First-principles data

Measurements on NiSi (Pnma) find a volume of 12.15 Å³/atom (diffraction). cubic nickel monosilicide [F-43m] was studied in PBE, where its average volume per atom equals 17 Å³ per atom.